crystal & space group & case & functional & calculated VBM–CBM gap [eV] & experiment \\
\hline
ZnMgK2F6 & P4/mmm & - & DD-r²SCANH with spin-orbit coupling & 11.6 & - \\
AlCaLiF6 & P-31c & - & HSE06 & 10.3 & band gap 12.65 eV (single crystal, synchrotron VUV reflection and luminescence excitation spectra) \\
Fe2YB6 & Immm & spin polarization neglected & r2SCAN & 0.0 & - \\
Ga4Bi2O9 & Pbam & - & an optimally tuned hybrid with spin-orbit coupling & 4.8 & band gap 2.75 eV (powder) \\